Computed values

Q: What does r2SCAN give for SrTiPd2Al in I-4m2 (on the lattice of SrScPd2Al)?
A: The average nearest-neighbor distance ⟨dNN⟩ is 2.763 Å and the average Ti-site bond length (4 nearest neighbors) is 2.611 Å.

Q: What does r²SCAN+D3(BJ) give for ScPd2CuGa2 in P-3m1?
A: The volume is 15.2 Å^3/atom.

Task: estimate the r²SCAN+D4 result for CuAgB2S4 in I-4.
Answer: volume 15.0 Å^3/atom

Q: What does WC give for PtAu in P4/nmm (remark: doubtful: it includes the strain energy of another functional's geometry)?
A: The formation enthalpy is 0.03 eV/atom.

Task: estimate the HSE06 result for InAl3P2As2 in P-4m2.
Answer: theoretical smallest direct gap 2.043 eV

Q: What does HSE06 give for CaSe in R3m?
A: The theoretical smallest direct gap is 3.755 eV.
In the lab, CaSe (Fm-3m) shows a smallest direct gap of 4.9 eV.

Q: What does PBEsol give for alpha-Ge3N4 (+3.6% biaxial strain in the (11-20) plane, other dimensions held)?
A: The E(ε) − E(0) is 39.31 meV/atom and the mean biaxial stress (tension positive) is 13.10 GPa.

Task: estimate the PBEsol result for CaZn2PCl3 in Pm (on the lattice of CaZn2PBr3).
Answer: theoretical smallest direct gap 1.857 eV

Task: estimate the TASK result for SnPbScI7 in Cm.
Answer: harmonic average of the effective mass of holes over crystal directions 1.278 mₑ

Task: estimate the Stillinger-Weber (force field) result for Hg4Se3Te in R3m (+1.2% biaxial strain in the (11-20) plane).
Answer: E(ε) − E(0) 1.911 meV/atom and mean biaxial stress (tension positive) 0.859 GPa

Task: estimate the r2SCAN result for Cu2RhAl3 in Cmmm.
Answer: volume 13.0 Å^3/atom

Task: estimate the PBEsol result for Mg4Mn4Si3Ge in I4mm (remark: not the ground state).
Answer: mixing enthalpy with respect to P4/nmm MgMnSi and P4/nmm MgMnGe 1.222 meV/atom, Poisson's ratio (Voigt–Reuss–Hill average) 0.267, longitudinal wave speed cL in a polycrystal 6.322 km/s, aggregate shear-wave velocity VS 3.567 km/s and Debye temperature from elastic wave velocities 476.4 K

Q: What does r²SCAN+SOC give for Pb4CdSTe4 in R-3m (-1.6% biaxial strain in the (0001) plane)?
A: The theoretical smallest direct gap is 0.289 eV.

Q: What does HSE06 give for In3Al2P5 in I-4m2?
A: The theoretical smallest direct gap is 2.050 eV.
In the lab, In3Al2P5 (alloy, P63mc) shows a band gap of 2.23 eV (nanostructure, 300 K, photoluminescence).

Task: estimate the HSE06 result for PdPt2Bi2 in R-3m (remark: without LO-TO splitting).
Answer: highest phonon wavenumber at q = 0 (without LO–TO splitting) 162 1/cm

Task: estimate the PBEsol result for La2Pt2Mg in Immm.
Answer: formation enthalpy -0.89 eV/atom

Q: What does PET-OMat-S (machine-learned potential) give for ZrNb3C4 in Pmmm?
A: The bulk modulus is 266 GPa.

Q: What does PET-OMAD-S (machine-learned potential) give for BaTiAs2O8 in P-3m1?
A: The bulk modulus is 66 GPa.

Task: estimate the r2SCAN result for K3RbIn2Sb2 in Pm.
Answer: VRH shear modulus G 9.15 GPa, Young's modulus (Voigt–Reuss–Hill average) 22.89 GPa, Poisson's ratio (Voigt–Reuss–Hill average) 0.251, longitudinal wave speed cL in a polycrystal 2.715 km/s and aggregate shear-wave velocity VS 1.566 km/s

Q: What does HSE06 give for Ni7Ge in Fm-3m (+3.6% biaxial strain in the (001) plane) (remark: doubtful)?
A: The E(ε) − E(0) is 3.963 meV/atom and the mean biaxial stress (tension positive) is 3.076 GPa.

Task: estimate the r2SCAN result for CsAgMgTe2 in I-4m2.
Answer: lowest ω_opt(Γ) (< 0 if imaginary) 42.55 1/cm, direction-averaged optical dielectric constant 5.382, directionally averaged long-wavelength refractive index 2.320 and optical birefringence (extraordinary minus ordinary) -0.163

Task: estimate the r2SCAN result for AuHg2BSe2S2 in Pmn21.
Answer: effective mass of electrons 0.21 mₑ

Q: What does HSE06 give for kyawthuite (SbBiO4)?
A: The density is 8.132 g/cm3, the average nearest-neighbor distance ⟨dNN⟩ is 2.014 Å, the a is 7.112 Å, the b-axis lattice constant is 11.06 Å, the cell length c is 5.017 Å and the β (conventional cell) is 125.2 degrees.
Experimentally, SbBiO4 (C2/c) has b = 4.878 Å (single crystal, single-crystal XRD, on the paper's own axes).

Task: estimate the HSE06 result for CaLi2InS4 in I-42m.
Answer: volume 21.0 Å^3/atom